SnS (Pnma): calculated and measured properties

Density: expt.: 5.2 g/cm³ (orthorhombic) | calculated: PBEsol 5.332 g/cm³; vdW-DF-cx 5.29 g/cm³; HSEsol 5.27 g/cm³; HSE06+D3 5.43 g/cm³
Band gap: expt.: 1.08 eV (orthorhombic); 1.06 eV (single crystal, XPS and inverse photoemission) | calculated: PBE 0.65 eV; PBEsol+SOC 0.57 eV; GLLB-SC 1.12 eV; LDA 0.61 eV; derived from G₀W₀@r2SCAN 1.07 eV; r2SCAN 0.73 eV; SCAN 0.76 eV; HSE06 0.97 eV; PBE0 1.74 eV; GW (G₀W₀@PBE) 0.85 eV; PBEsol 0.60 eV; optB86b-vdW 0.74 eV; HSE03 0.87 eV; MS0 1.01 eV
Electron mass: expt.: 0.45 m_e (density-of-states, approximate) | calculated: r2SCAN 0.21 m_e
Volume: expt.: 24.19 Å³/atom (diffraction); 24.31 Å³/atom (diffraction) | calculated: HSEsol 23.74 Å³/atom; PET-OMat-S (machine-learned potential) 25.66 Å³/atom; MACE-MPA-0 (machine-learned potential) 26.13 Å³/atom; PET-OMAD-S (machine-learned potential) 23.23 Å³/atom; SevenNet-l3i5 (machine-learned potential) 25.48 Å³/atom; PBEsol 23.48 Å³/atom; HSE06+D3 23.06 Å³/atom; MS0 25.03 Å³/atom; vdW-DF-cx 23.68 Å³/atom; PBE 25.94 Å³/atom; WC 23.89 Å³/atom; LDA 23.04 Å³/atom; AM05 23.66 Å³/atom; PET-MAD-S 1.6 (machine-learned potential) 25.32 Å³/atom
Transverse speed of sound: expt.: 1701 m/s, or 1.701 km/s (ultrasonic pulse echo) | calculated: PET-MAD-S 1.6 (machine-learned potential) 1.802 km/s; LDA 2.202 km/s; PBEsol 2.149 km/s
Debye temperature: expt.: 270 K (orthorhombic, 80 K); 190 K (effective lattice temperature seen by Sn, high-temperature region, 119Sn Mössbauer recoil-free fraction); 300 K (orthorhombic layer, calorimetric, three-dimensional Debye fit over narrow temperature range); 198 K (from elastic constants, ultrasonic pulse echo) | calculated: LDA 255.6 K; PET-MAD-S 1.6 (machine-learned potential) 202.6 K; PBEsol 247.6 K
Lattice thermal conductivity at 300 K: expt.: 3.03 W/(m K) (thermal conductivity, single crystal, 298 K, lattice part, before Se alloying); 2.42 W/(m K) (thermal conductivity, single crystal, 300 K, light flash and DSC); 1.23 W/(m K) (thermal conductivity, polycrystal, 295 K, less the electrons' part, laser flash); 1.918 W/(m K) (thermal conductivity, polycrystal, 99% dense, 323 K, total conductivity from thermal diffusivity) | calculated: Boltzmann equation in r2SCAN+rVV10 2.47 W/(m K); Boltzmann equation in PET-MAD, on a structure that the potential relaxed and DFT didn't, by the Boltzmann equation in a learned potential 2.27 W/(m K); Boltzmann equation in the hybrid HSE06+D3, by the Boltzmann equation in HSE06 2.79 W/(m K); Boltzmann equation in PET-OMAD, on a structure that the potential relaxed and DFT didn't, by the Boltzmann equation in a learned potential 1.75 W/(m K)
Electron mobility at 300 K: expt.: 13 cm²/(V s) (orthorhombic) | calculated: PBEsol on HSE06 bands + spin-orbit coupling 308.1 cm²/(V s)
Formation energy: expt.: -100 kJ/mol, or -0.5182 eV/atom (formation enthalpy, 298 K); -105 kJ/mol, or -0.544 eV/atom (formation enthalpy) | calculated: WC -0.573 eV/atom; PET-MAD-S 1.6 (machine-learned potential) -0.508 eV/atom; HSE06+D3 -0.537 eV/atom; SevenNet-0 (machine-learned potential) -0.451 eV/atom; LDA -0.518 eV/atom; PBEsol -0.495 eV/atom; vdW-DF-cx -0.523 eV/atom; PBE -0.49 eV/atom; PET-OMat-S (machine-learned potential) -0.457 eV/atom; HSEsol -0.468 eV/atom; PET-OMAD-S (machine-learned potential) -0.503 eV/atom
Direct gap: expt.: 1.28 eV (smallest direct gap, orthorhombic puckered-layer (Pmcn), 300 K, polarized reflection/transmission); 1.3 eV (smallest direct gap, orthorhombic); 1.33 eV (smallest direct gap, orthorhombic layered, single crystal, 300 K, spectroscopic ellipsometry); 1.39 eV (smallest direct gap, alpha-SnS, orthorhombic Pnma, single crystal, 27 K, spectroscopic ellipsometry) | calculated: PBEsol 0.79 eV; HSE06+D3 1.21 eV; mBJ+SOC 1.11 eV; HSE06 1.16 eV; WC 0.65 eV; GW (G₀W₀@PBE) 1.09 eV; MS0 1.24 eV; QSGW 1.51 eV; PBE 0.84 eV; LDA 0.79 eV; PBE0 1.98 eV; HSE06@PBE 1.24 eV; GLLB-SC 1.35 eV; optB86b-vdW 0.84 eV